Computed values

Within HSE06 hybrid DFT, Hf$_2$ZrVN$_4$ (#47) is found to have a volume per atom of 11 Å³ per atom.
Ti$_4$C$_2$AsSe (#187) was studied in RPA@r²SCAN, where its formation energy per atom equals -1.1 eV/atom.
Within GGA-PBEsol, PtZn8 (I4/mmm) (+2% biaxial strain in the (001) plane, other dimensions held) is found to have a DOS near E$_F$ (about ±0.2 eV) of 0.279 states/eV per atom and a half-trace of the in-plane stress tensor (compression negative) of 4.059 GPa.
In the lab, ZnSb2O6 (tri-rutile, P42/mnm) at ambient pressure shows a band gap of 3.38 eV (single crystal, optical absorption). ZnSb$_2$O$_6$ (#12) (P = 15 GPa) was studied in DFT-LDA, where its theoretical E$_g$^dir equals 1.260 eV.
C$_{16}$H$_4$Cl$_4$N$_4$ (#2) (P = 1.5 GPa) was studied in HSE06+D3, where its theoretical bandgap energy equals 2.3 eV.
As measured, MgS (Fm-3m) has a formation enthalpy of -351.6 kJ/mol (298 K). MgS (#156) was studied in HSE06 hybrid DFT (remark: doubtful: it includes the strain energy of another functional's geometry), where its formation energy per atom equals -1.5 eV/atom.
Be$_2$Sn$_2$P$_3$Sb (#5) was studied in vdW-DF2 (remark: doubtful), where its CBM effective mass equals 0.34 mₑ.
Within GGA-PBEsol, AgFe2SbTe4 (Fmm2) (remark: not the ground state) is found to have a DOS near E$_F$ (about ±0.4 eV) of 0.979 states/eV per atom, a spin polarization P close to the Fermi level of -51.81 % and a largest local spin magnetic moment μ$_{spin}$ of 2.579 μB.